Simulation summary

We ran DFT (PBE) on K$_2$TaBiO$_6$ (space group P4/mmm, no. 123) (on the lattice of K2TaNbO6) and found that its mean distance to the closest neighbouring atom is 2.162 Å and its Bi-site bond length averaged over the 6 nearest neighbours is 2.049 Å. When ilmenite magnesium titanium trioxide (at 2.5 GPa) is calculated with MACE-MPA-0 (machine-learned potential), the cell volume per atom is 10.5 A^3/atom. In experiments on MgTiO3 (R-3) at ambient pressure, the volume is 10.25 Å³/atom (diffraction). When GeSi2O6 (space group C2) is calculated with PET-OMat-S (machine-learned potential), the cell volume per atom is 13.6 A^3/atom. When a two-dimensional structure of Bi$_2$Te$_2$Se (+1.5% biaxial strain in its plane) is calculated with DFT-LDA, the ionization potential is 5.66 eV. When Ti$_2$IrCo$_2$Al (space group Amm2, no. 38) (-0.75% biaxial strain in the (100) plane) is calculated with DFT (PBEsol), the average DOS within approximately ±0.2 eV of the Fermi level is 0.750 states/eV per atom, the ΔE vs. the undeformed cell is 1.304 meV/atom and the average in-plane stress (σ$_{xx}$ + σ$_{yy}$)/2 (tensile > 0) is -1.809 GPa. When In$_6$GeS (space group P-6m2, no. 187) is calculated with DFT (PBE), the cell volume per atom is 31.4 A^3/atom. We ran SevenNet-l3i5 (machine-learned potential) on FeAsO$_3$ (space group R3m, no. 160) (remark: not the ground state) and found that its bulk modulus K is 69 GPa. We ran DFT-LDA on ordered Sc$_{0.75}$In$_{0.25}$N (space group P2$_1$/m, no. 11) (+1.5% uniaxial strain along [100]) and found that its theoretical minimum direct band gap is 0.776 eV. We ran WC on MgCuO2 (space group P-6m2, No. 187) (remark: doubtful: it includes the strain energy of another functional's geometry) and found that its enthalpy of formation is -1.59 eV per atom. When Ge$_4$PbC$_3$ (space group P3m1, no. 156) is calculated with GFN1-xTB (tight binding), the theoretical energy gap is 0.00 eV. We ran LDA+SOC on Ge$_2$SbGaTe$_5$ (space group P3m1, no. 156) and found that its average DOS within approximately ±0.2 eV of the Fermi level is 0.330 states/eV per atom. We ran MACE-MPA-0 (machine-learned potential) on Ga$_4$PbSi (space group R3m, no. 160) and found that its lowest zone-center optical phonon frequency (negative if imaginary) is 34.47 1/cm. We ran PET-OMAD-S (machine-learned potential) on MnP-type nickel monosilicide (space group Pnma, no. 62) (at 5 GPa) and found that its lowest zone-center optical phonon frequency (negative if imaginary) is 160.7 1/cm. We ran DFT (PBEsol) on hexagonal-diamond Ge (space group P63/mmc) (+2.4% biaxial strain in the (0001) plane, other dimensions held) and found that its mean distance to the closest neighbouring atom is 2.495 Å, its minimum first-shell coordination distance d$_{min}$ of Ge is 2.495 Å and its longest Ge bond length in the first coordination shell is 2.503 Å. We ran DFT (PBEsol) on GeSb$_2$Te$_4$ (GST-124) (space group R-3m, no. 166) (-2.25% uniaxial strain along [1-100]) and found that its average DOS within approximately ±0.2 eV of the Fermi level is 0.347 states/eV per atom, its ΔE vs. the undeformed cell is 1.943 meV/atom and its uniaxial stress (tension positive) is -0.862 GPa. When ordered Hg$_{0.5}$Zn$_{0.5}$S (space group R-3m, no. 166) is calculated with DFT-LDA (remark: without LO-TO splitting), the ω$_{max}$(Γ) is 266 1/cm. We ran DFT (PBE) on ordered Al$_{0.5}$Ga$_{0.5}$F$_3$ (space group R-3, no. 148) (+2.25% biaxial strain in the (0001) plane) and found that its static relative permittivity is 5.8. We ran DFT (PBEsol) on ordered BaZr$_{0.5}$Ti$_{0.5}$O$_3$ (space group P4/mmm, no. 123) (-1% biaxial strain in the (100) plane) and found that its unit-cell parameter c is 4.065 Å, its density ρ is 6.307 g/cc, its mean distance to the closest neighbouring atom is 2.163 Å, its minimum first-shell coordination distance d$_{min}$ of Ba is 2.849 Å, its longest Ba bond length in the first coordination shell is 2.897 Å and its (100) out-of-plane strain is 0.653 %. We ran r2SCAN meta-GGA on La$_2$Si$_2$O$_7$ (lanthanum pyrosilicate) (space group P2$_1$/m, no. 11) (+1.5% biaxial strain in the (001) plane) and found that its theoretical energy gap is 5.47 eV. When ordered GaSb$_{0.75}$As$_{0.25}$ (space group P3m1, no. 156) is calculated with PBE+D2, the average DOS within approximately ±0.2 eV of the Fermi level is 0.036 states/eV per atom. When ordered Ba$_{0.5}$Sr$_{0.5}$VO$_3$ (space group Fm-3m, no. 225) is calculated with DFT (PBEsol), the enthalpy of formation is -2.84 eV per atom. We ran DFT (PBE) on Cd$_2$PI (space group P3m1, no. 156) and found that its cell volume per atom is 33.9 A^3/atom. We ran rSCAN on Sn$_7$MgO$_8$ (space group R3m, no. 160) (remark: doubtful: it includes the strain energy of another functional's geometry) and found that its enthalpy of formation is -1.40 eV per atom. When Sr$_2$Hg$_4$CdIn (space group R-3m, no. 166) is calculated with PET-MAD-S 1.6 (machine-learned potential), the VRH shear modulus G is 8.00 GPa, the E$_{Hill}$ is 22.46 GPa, the elastic stiffness coefficient c$_{11}$ is 49.84 GPa, the elastic stiffness coefficient c$_{12}$ is 34.27 GPa, the elastic stiffness coefficient c$_{13}$ is 32.84 GPa and the elastic stiffness coefficient c$_{33}$ is 52.38 GPa.